DFT results

DFT-HSE06 run on Li2CaBr4 (C2/m), (110) surface, 16.2 Å film finished: calculated E_gap = 5.6 eV
DFT-r2SCAN run on orthorhombic ZnSr₂Sb₂ (Ibam) finished: calculated E_gap = 0.2 eV
HSE06+D3 run on monoclinic BaSbSe₂F (P2₁/c) finished: calculated E_gap = 2.0 eV
HSE12s run on α-VSr₂O₄, (100) surface plane, 5.7 Å thick film finished: calculated E_gap = 0.0 eV [experiment: VSr2O4 (I4/mmm): band gap 0.2 eV (film, optical conductivity)]
HISS+SOC run on tetragonal TaGeSb (P4/nmm), (100) surface plane, 7.4 Å thick film finished: calculated E_gap = 0.0 eV
DFT-HSE06 run on tetragonal ordered Sr₀.₅Ca₀.₅Te₂ (P4/nbm), (100) surface plane, 10.3 Å thick film finished: calculated E_gap = 1.7 eV
DFT-HSE06 run on monoclinic ScNa₂SbSe₂S₂ (P2/m) finished: calculated E_gap = 1.8 eV
DFT (LDA) run on monoclinic Sn₂TiIn₃O₆ (C2/m) finished: calculated E_gap = 0.0 eV
DFT-HSE06 run on monoclinic Pd₃MgP (P2₁/m), (010) surface plane, 7.8 Å thick film finished: calculated E_gap = 0.0 eV
HISS run on MgY2Sc (P4mm), (110) surface, 14.9 Å film finished: calculated E_gap = 0.0 eV
DFT-PBEsol run on ScNi₂B₂C (scandium nickel borocarbide), (100) film, ca. 8 Å thick, in the ordered crystal's own setting, outermost Ni sites occupied by Co finished: calculated E_gap = 0.0 eV
HISS run on orthorhombic PdRu₅Zr₆ (Immm) finished: calculated E_gap = 0.0 eV
HISS run on LaAgAl4Ge2 (R-3m), (10-10) surface, 4.9 Å film finished: calculated E_gap = 0.0 eV
DFT-HSE06 run on Ba2Sr2Zn3F14 (P3) finished: calculated E_gap = 7.3 eV
HSE12s run on hexagonal CaBa₅ (P6̄2m), (101̄0) surface plane, 6.4 Å thick film finished: calculated E_gap = 0.0 eV
DFT-r2SCAN run on trigonal Pb₂GaLiO₆ (P3̄1m), (101̄0) surface plane, 14.0 Å thick film finished: calculated E_gap = 0.5 eV
HSE12 run on monoclinic AlScY₂O₆ (P2₁/c) finished: calculated E_gap = 6.9 eV
SG4 run on rhombohedral AuBaO₂ (R3̄m), (101̄0) surface plane, 10.9 Å thick film finished: calculated E_gap = 0.0 eV
DFT-HSE06 run on hexagonal ZnCuSr (P6̄2m) finished: calculated E_gap = 0.0 eV
HSE03 run on orthorhombic Sn₃Pd₂RhY₂La (Amm2), (010) surface plane, 6.5 Å thick film finished: calculated E_gap = 0.0 eV
HSE03 run on rhombohedral Zn₂Cd₂MgSe₅ (R3m), (112̄0) surface plane, 4.1 Å thick film finished: calculated E_gap = 3.0 eV
DFT-PBEsol run on hexagonal AlRbPH (P6₃mc), (112̄0) surface plane, 5.9 Å thick film finished: calculated E_gap = 1.0 eV
DFT (LDA) run on rock-salt GaTe (Fm-3m), (110) surface, 8.2 Å film finished: calculated E_gap = 0.0 eV [experiment: bulk GaTe (monoclinic, C2/m): band gap 1.8 eV (direct)]
SCAN+rVV10 run on La3BiSe2 (P-3m1), (10-10) surface, 7.6 Å film (remark: doubtful: the gap is so narrow that the bands may be crossed or inverted) finished: calculated E_gap = 0.0 eV
DFT-HSE06 run on monoclinic ordered Ba₀.₂Ca₀.₈Te (C2/m), (110) surface plane, 8.6 Å thick film finished: calculated E_gap = 2.4 eV
r2SCAN+rVV10 run on Mo2Sn2SeS7 (Pm) finished: calculated E_gap = 0.0 eV
PBEsol+DMFT run on FeCoPt2Ni3 (P2/m) finished: calculated E_gap = 0.0 eV
DFT-PBEsol run on SrPtSb (P-6m2) finished: calculated E_gap = 0.0 eV
DFT-PBEsol run on CaCu2Si (P63/mmc) finished: calculated E_gap = 0.0 eV
HSE12 run on orthorhombic CaLiSb (Pnma), (001) surface plane, 4.1 Å thick film finished: calculated E_gap = 1.9 eV
DFT-PBEsol run on tetragonal Cu₂PdY₃ (P4/mmm), (110) surface plane, 9.7 Å thick film finished: calculated E_gap = 0.0 eV
DFT-PBEsol run on orthorhombic Ru₅Sc₆Ge (Immm), (001) surface plane, 6.7 Å thick film finished: calculated E_gap = 0.0 eV